Calculated properties

PBEsol run on Nb2CN [R-3m] finished: a-axis length = 3.126 Å, c = 15.35 Å, theoretical density = 8.126 g/cc, average nearest-neighbor distance ⟨d_NN⟩ = 2.188 Å, distance from carbon to the closest atom in its first coordination shell = 2.162 Å, distance from carbon to the furthest atom in its first coordination sphere = 2.162 Å
PBEsol run on D022 TiAl3 [I4/mmm] finished: a-axis length = 3.816 Å, c = 8.556 Å, theoretical density = 3.434 g/cc, average nearest-neighbor distance ⟨d_NN⟩ = 2.698 Å, distance from titanium to the closest atom in its first coordination shell = 2.698 Å, distance from titanium to the furthest atom in its first coordination sphere = 2.866 Å; vs experiment: a = 3.849 Å (tetragonal), density 3.36 g/cm³
PBEsol run on Nb₂O₅ [Pmmn, #59], ε_[001] = +1%, uniaxial finished: a-axis length = 3.816 Å, lattice parameter b = 12.86 Å, c = 3.992 Å, theoretical density = 4.506 g/cc, average nearest-neighbor distance ⟨d_NN⟩ = 1.856 Å, distance from niobium to the closest atom in its first coordination shell = 1.779 Å; vs experiment: unstrained Nb2O5 (phase not stated): density 4.55 g/cm³
PBE run on Y₂Al₂GeSi [C2/m, #12], under biaxial strain of -1.5% in the (100) plane finished: a-axis length = 15.45 Å, lattice parameter b = 3.975 Å, c = 10.24 Å, theoretical density = 4.687 g/cc, average nearest-neighbor distance ⟨d_NN⟩ = 2.736 Å, distance from silicon to the closest atom in its first coordination shell = 2.638 Å
PBE run on DyCr₄Al₈ [I4/mmm, #139] finished: a-axis length = 8.928 Å, c = 5.052 Å; vs experiment: a = 8.87 Å (CeMn4Al8 type)
LDA run on wurtzite InAs finished: a-axis length = 4.258 Å, c = 7.001 Å, theoretical density = 5.732 g/cc, average nearest-neighbor distance ⟨d_NN⟩ = 2.611 Å, distance from arsenic to the closest atom in its first coordination shell = 2.611 Å, distance from arsenic to the furthest atom in its first coordination sphere = 2.619 Å; vs experiment: a = 4.274 Å (wurtzite); InAs (F-43m): density 5.68 g/cm³ (300 K)
r²SCAN run on antifluorite Mg₂Sn, 3 GPa finished: a-axis length = 6.623 Å, theoretical density = 3.825 g/cc, average nearest-neighbor distance ⟨d_NN⟩ = 2.868 Å, distance from magnesium to the closest atom in its first coordination shell = 2.868 Å, distance from magnesium to the furthest atom in its first coordination sphere = 2.868 Å, (V − V_0)/V_0 = -5.542 %; vs experiment: Mg2Sn (Fm-3m) at ambient pressure: a = 6.765 Å (300 K); Mg2Sn (antifluorite, Fm-3m) at ambient pressure: density 3.53 g/cm³
PBE+U run on Rb₂Ni₃GeF₁₂ [R3̄m, #166] finished: a-axis length = 7.251 Å, c = 18.35 Å
r2SCAN+D3(BJ) run on Sn₃S₂Se₄ [P3m1, #156], ε_[11̄00] = +0.75%, uniaxial finished: a-axis length = 3.790 Å, c = 18.34 Å, theoretical density = 5.380 g/cc, average nearest-neighbor distance ⟨d_NN⟩ = 2.655 Å, distance from tin to the closest atom in its first coordination shell = 2.606 Å, distance from tin to the furthest atom in its first coordination sphere = 2.708 Å
PBEsol run on CsAuBr₂Cl [Cm, #8], 0.5 GPa finished: a-axis length = 10.60 Å, lattice parameter b = 10.67 Å, c = 7.620 Å, theoretical density = 5.627 g/cc, average nearest-neighbor distance ⟨d_NN⟩ = 2.685 Å, distance from chlorine to the closest atom in its first coordination shell = 2.336 Å
PBE run on RbCu₄S₃ [P4/mmm, #123] finished: a-axis length = 3.951 Å, c = 9.557 Å, theoretical density = 4.851 g/cc, average nearest-neighbor distance ⟨d_NN⟩ = 2.484 Å, distance from rubidium to the closest atom in its first coordination shell = 3.483 Å, distance from rubidium to the furthest atom in its first coordination sphere = 3.951 Å; vs experiment: a = 3.928, c = 9.43 Å (KCu4S3 type, single crystal, X-ray diffraction), density 4.975 g/cm³ (tetragonal, X-ray density)
PBEsol run on Na₆SiTe [Pmmm, #47] finished: a-axis length = 5.410 Å, lattice parameter b = 5.870 Å, c = 9.381 Å, theoretical density = 1.637 g/cc, average nearest-neighbor distance ⟨d_NN⟩ = 2.904 Å
PBE run on KScRu2O6 [Amm2] finished: a-axis length = 7.668 Å, lattice parameter b = 5.537 Å, c = 5.752 Å, theoretical density = 5.197 g/cc, average nearest-neighbor distance ⟨d_NN⟩ = 2.038 Å
r²SCAN run on ThGa₂ [I4₁/amd, #141], under biaxial strain of +0.8% in the (001) plane finished: a-axis length = 4.302 Å, c = 14.55 Å, theoretical density = 9.164 g/cc, average nearest-neighbor distance ⟨d_NN⟩ = 2.702 Å, distance from thorium to the closest atom in its first coordination shell = 3.238 Å, distance from thorium to the furthest atom in its first coordination sphere = 3.276 Å; vs experiment: unstrained ThGa2 (I41/amd): a = 4.247, c = 14.701 Å (diffraction)
PBEsol run on Cs2SnCdCl6 [P4/mmm], at 8 GPa finished: a-axis length = 5.065 Å, c = 10.05 Å, theoretical density = 4.570 g/cc, average nearest-neighbor distance ⟨d_NN⟩ = 2.701 Å, mean Cd-site bond distance (CN = 6) = 2.502 Å
PBE run on CoPtPdNi [Pmmm] finished: a-axis length = 3.636 Å, lattice parameter b = 3.819 Å, c = 3.858 Å, theoretical density = 12.99 g/cc, average nearest-neighbor distance ⟨d_NN⟩ = 2.637 Å
PBE run on Mo₃NiB₃ [Cmcm, #63] finished: a-axis length = 3.189 Å, lattice parameter b = 8.441 Å, c = 10.77 Å
PBE run on WSnO4 [P4/mmm] finished: a-axis length = 3.561 Å, c = 5.124 Å, theoretical density = 9.370 g/cc, average nearest-neighbor distance ⟨d_NN⟩ = 2.158 Å, distance from oxygen to the closest atom in its first coordination shell = 2.140 Å, distance from oxygen to the furthest atom in its first coordination sphere = 2.749 Å
PBEsol run on WMo₃ [Cmmm, #65] finished: a-axis length = 3.138 Å, lattice parameter b = 4.437 Å, c = 8.882 Å, theoretical density = 12.66 g/cc, average nearest-neighbor distance ⟨d_NN⟩ = 2.714 Å, distance from tungsten to the closest atom in its first coordination shell = 2.717 Å
PBE run on MoSi₃C₄ [Cm, #8], ε_[001] = -3%, uniaxial finished: a-axis length = 20.90 Å, lattice parameter b = 3.179 Å, c = 5.359 Å, theoretical density = 4.295 g/cc, average nearest-neighbor distance ⟨d_NN⟩ = 1.900 Å, distance from carbon to the closest atom in its first coordination shell = 1.855 Å
PBEsol run on ScInGaN₃ [Imm2, #44] finished: a-axis length = 3.377 Å, lattice parameter b = 3.389 Å, c = 14.30 Å, theoretical density = 5.510 g/cc, average nearest-neighbor distance ⟨d_NN⟩ = 2.042 Å, distance from gallium to the closest atom in its first coordination shell = 1.986 Å
PBEsol run on MnCoNi₂ [Pmmm, #47] finished: a-axis length = 2.462 Å, lattice parameter b = 3.503 Å, c = 4.941 Å, theoretical density = 9.011 g/cc, average nearest-neighbor distance ⟨d_NN⟩ = 2.439 Å, distance from cobalt to the closest atom in its first coordination shell = 2.458 Å
r²SCAN run on SnSi₃Ge₄ [Cm, #8], under biaxial strain of -1.5% in the (100) plane finished: a-axis length = 14.98 Å, lattice parameter b = 3.940 Å, c = 6.847 Å, theoretical density = 4.558 g/cc, average nearest-neighbor distance ⟨d_NN⟩ = 2.411 Å, distance from germanium to the closest atom in its first coordination shell = 2.391 Å
PBEsol run on Co₃PdFe₃ [R3, #146] finished: a-axis length = 6.696 Å, c = 6.225 Å, theoretical density = 9.290 g/cc, average nearest-neighbor distance ⟨d_NN⟩ = 2.456 Å
rVV10 run on WRe₃O₁₂ [Pmm2, #25], ε_[100] = -0.8%, uniaxial finished: a-axis length = 3.745 Å, lattice parameter b = 3.802 Å, c = 14.15 Å, theoretical density = 7.703 g/cc, average nearest-neighbor distance ⟨d_NN⟩ = 1.819 Å, distance from tungsten to the closest atom in its first coordination shell = 1.714 Å
PBEsol run on NaLiFe₂F₆ [Amm2, #38], ε_[001] = +1%, uniaxial finished: a-axis length = 7.408 Å, lattice parameter b = 2.812 Å, c = 10.28 Å, theoretical density = 3.964 g/cc, average nearest-neighbor distance ⟨d_NN⟩ = 2.072 Å, distance from iron to the closest atom in its first coordination shell = 2.044 Å
PBEsol run on In₂PAs [P4̄m2, #115], under biaxial strain of -0.8% in the (110) plane finished: a-axis length = 4.228 Å, c = 5.915 Å, theoretical density = 5.271 g/cc, average nearest-neighbor distance ⟨d_NN⟩ = 2.566 Å, distance from arsenic to the closest atom in its first coordination shell = 2.608 Å, distance from arsenic to the furthest atom in its first coordination sphere = 2.608 Å
PBE run on full-Heusler Co₂MnGa finished: a-axis length = 5.716 Å, theoretical density = 8.626 g/cc, average nearest-neighbor distance ⟨d_NN⟩ = 2.475 Å; vs experiment: a = 5.77 Å (L21 full Heusler, 300 K, powder XRD)
PBE run on NbP [I41md], +1% biaxial strain in the (001) plane finished: a-axis length = 3.375 Å, c = 11.32 Å, theoretical density = 6.382 g/cc, average nearest-neighbor distance ⟨d_NN⟩ = 2.545 Å, distance from phosphorus to the closest atom in its first coordination shell = 2.545 Å, distance from phosphorus to the furthest atom in its first coordination sphere = 2.560 Å; vs experiment: unstrained NbP (NbP type, room-temperature phase, I41md): a = 3.325, c = 11.38 Å; unstrained NbP (β, I41md): density 6.54 g/cm³ (X-ray)
PBE+U run on CuVOF₄ [P2₁/c, #14] finished: a-axis length = 5.423 Å, lattice parameter b = 4.885 Å, c = 13.51 Å, interaxial angle β in the conventional cell = 101.6 degrees
PBE run on Al₂AsSb [P3m1, #156], ε_[0001] = -1%, uniaxial finished: a-axis length = 4.224 Å, c = 6.881 Å, theoretical density = 3.915 g/cc, average nearest-neighbor distance ⟨d_NN⟩ = 2.536 Å, distance from aluminum to the closest atom in its first coordination shell = 2.484 Å, distance from aluminum to the furthest atom in its first coordination sphere = 2.677 Å
PBE run on PtPdGeSi [Pmn21], +2% uniaxial strain along [001] finished: a-axis length = 3.573 Å, lattice parameter b = 5.722 Å, c = 6.278 Å, theoretical density = 10.41 g/cc, average nearest-neighbor distance ⟨d_NN⟩ = 2.495 Å, distance from silicon to the closest atom in its first coordination shell = 2.444 Å